According to HSE06@PBE, the (10-10) face of wurtzite CdS (P6_3mc) (7.3 Å film) has a CBM depth below vacuum of 4.16 eV. In the lab, CdS (P63mc) shows an electron affinity of 4.5 eV.
According to r2SCAN meta-GGA, Ge substituting for As in CuPt-ordered Ga2AsSb (R3m) (1 in 7) has a substitutional energy of 0.97 eV.
At the r2SCAN meta-GGA level, monoclinic ordered In0.25Ga0.25Al0.5 (Pm) shows a volume of 19.2 Å³/atom.
At the DFT (PBEsol) level, monoclinic PdNiSi2 (P2_1/m) shows a minimum interatomic distance of 2.268 Å.
At the DFT (PBEsol) level, the (0 0 1) face of tetragonal Ta2NbC3 (I4/mmm) (13.5 Å film) shows an average DOS within approximately ±0.2 eV of the Fermi level of 0.301 states/eV per atom.
At the DFT (PBE) level, orthorhombic Nb3Al5 (Pmmm) shows an average DOS within approximately ±0.4 eV of the Fermi level of 0.511 states/eV per atom.
According to DFT (PBEsol), the (11-20) face of trigonal CoPtCu (P3m1) (4.0 Å film) has a net magnetic moment μ of 0.76 μB per atom.
At the DFT-LDA level, a two-dimensional structure of monoclinic VSn2S6 (C2/m) (1 layer) (remark: doubtful: it includes the strain energy of another functional's geometry) shows a formation energy per atom of -0.53 eV/atom.
At the r2SCAN+D3(BJ) level, a two-dimensional structure of monoclinic ordered HfS0.5Se1.5 (Pm) (2 layers) (remark: doubtful) shows a CBM depth below vacuum of 5.09 eV.
At the PW91 level, HfMoN2 (P-6m2) shows an average DOS within approximately ±0.4 eV of the Fermi level of 0.547 states/eV per atom.
According to PBE+D3(BJ), C substituting for B (site 2 of 2) in MgAl3B8 (P6/mmm) (12.5% C) (remark: doubtful: the cell isn't fully relaxed) has an average DOS within approximately ±0.4 eV of the Fermi level of 0.139 states/eV per atom.
According to DFT-LDA, Nb on the Ta site in orthorhombic TaTi3Si4 (Pmmm) (1 in 4) has an average DOS within approximately ±0.4 eV of the Fermi level of 0.589 states/eV per atom.
According to DFT (PBE), Ba on the Sr site in monoclinic SrCrO4 (P2_1/c) (1 in 4) (remark: doubtful: it includes the strain energy of another functional's geometry) has a substitutional energy of -0.03 eV.
At the r2SCAN+rVV10 level, the (110) surface of zinc-blende BP (F-43m) (20.9 Å film) shows a CBM depth below vacuum of 5.11 eV.
At the DFT (PBEsol) level, the (10-11) face of PbSb2O6-type SrSb2O6 (P-31m) (7.0 Å film) shows a mean NN distance of 2.016 Å, a distance between the top and bottom atomic planes of the slab of 5.565 Å and a minimum interatomic distance of 1.873 Å.
At the HSE06@PBE level, the (10-10) face of wurtzite CdTe (7.9 Å film) shows a theoretical bandgap energy of 2.11 eV. Experiment gives CdTe (P63mc) a band gap of 1.47 eV (film, UV-Vis absorption).
At the DFT-LDA level, the (1 1 0) face of monoclinic NaHS (P2_1/m) (8.7 Å film) shows an E_vac − E_VBM of 5.17 eV.
According to r2SCAN meta-GGA, the (010) surface of Y2Al3SnSi (Cm) (10.3 Å film) has an electron work function of 3.96 eV.
According to r2SCAN meta-GGA, neutral antisite S on the W sublattice in a sheet of ordered Mo0.5W0.5S2 (36-atom cell) has an E_vac − E_VBM of 5.61 eV.
At the HSE06 hybrid DFT level, the (1 1 0) face of zinc-blende GaAs (F-43m) (8.0 Å film) shows a CBM depth below vacuum of 3.69 eV. In the lab, it shows an electron affinity of 4.07 eV (single crystal, (110) face, photoelectric threshold minus gap).
At the PBE+D3(BJ) level, the neutral Ga vacancy (site 2 of 2) in trigonal In2Ga2S3Se (P3m1) (32-atom cell, from the pure elements) shows a defect formation enthalpy ΔH_f of 2.58 eV.
According to optB88-vdW, Zn on the Ga site (site 2 of 3) in triclinic TlGa3Ge4Te4 (P1) (1 in 6) has a theoretical energy gap between occupied and unoccupied states of 0.000 eV.
At the SCAN level, the (1 1 0) face of coloradoite (HgTe) (9.4 Å film) shows a CBM depth below vacuum of 4.48 eV. In the lab, HgTe (F-43m) shows an electron affinity of 5.5 eV.
At the optB88-vdW level, a (101)-cut slab of Co2B (about 8 Å thick) shows a net magnetic moment μ of 0.65 μB per atom.